Computed values

- LiClF4 (I-4): HSE06 computed band-gap energy 5.60 eV
- TiSeTe (C2/m): optB88-vdW computed band-gap energy 0.00 eV
- SrPdAs (P63/mmc): r2SCAN computed band-gap energy 0.00 eV
- CuNiO2 (C2/m): HSE06 (remark: doubtful) computed band-gap energy 2.39 eV; vs expt.: CuNiO2 (phase not stated): band gap = 2.4 eV (sol-gel film on p-Si)
- CsRbSe (F-43m): PBEsol computed band-gap energy 1.79 eV
- LaCo2Si (R-3m): HISS computed band-gap energy 0.00 eV
- BaMg2Cu2 (I4/mmm), under uniaxial strain of -1.5% in the [001] direction: r²SCAN+SOC computed band-gap energy 0.00 eV
- ordered Ba0.5Ca0.5Ga2O4 (Imm2), P = 20 GPa: HSE06 computed band-gap energy 5.30 eV
- ordered MgSe0.5Te0.5 (P3m1), (0001) biaxial strain, ε = -1.5%: LMBJ computed band-gap energy 2.85 eV
- ordered Mg0.25Zn0.75O (Cmmm), under uniaxial strain of -2.4% in the [100] direction: PBE0 computed band-gap energy 3.87 eV; vs expt.: Mg0.25Zn0.75O (alloy, P63mc): band gap = 3.83 eV (film, optical absorption)
- CaN2Cl2 (C2/m), +2.4% biaxial strain in the (001) plane: HSE06+D3 computed band-gap energy 7.11 eV
- Na2ZnO2 (Ibam): optB86b-vdW+U computed band-gap energy 1.89 eV
- BaCu2O2 (I41/amd), +3% shear strain between [100] and [001]: HSE06 computed band-gap energy 2.60 eV
- Sr2SnO2S2 (C2/m): HSE06 computed band-gap energy 3.47 eV
- RbYS2 (P63/mmc): PBEsol computed band-gap energy 2.21 eV; vs expt.: RbYS2 (R-3m): band gap = 4.04 eV (doped, band edge in photoluminescence excitation)
- SrCO3 (R3m): HSE06 computed band-gap energy 6.27 eV
- MgPbBeSnTe4 (P2/m): SG4 computed band-gap energy 0.00 eV
- SrBi2O6 (P-31m): BLYP computed band-gap energy 0.85 eV; vs expt.: optical gap = 1.93 eV (diffuse reflectance)
- MgPbBr4 (P2/m): HSE06+D3(BJ) computed band-gap energy 3.70 eV
- Zr2CO (P4mm), at the lattice parameters of Zr2CN: HSE06 computed band-gap energy 0.00 eV
- ordered Ba0.5Sr0.5WO4 (I-4): LDA computed band-gap energy 4.35 eV
- Pt2Cu3Al3 (P-62m), at the lattice parameters of Ni2Cu3Al3: LDA computed band-gap energy 0.00 eV
- ordered BiTa0.5Nb0.5O4 (P2): LDA computed band-gap energy 2.34 eV
- SrMgS2O8 (P-3m1): WC computed band-gap energy 5.92 eV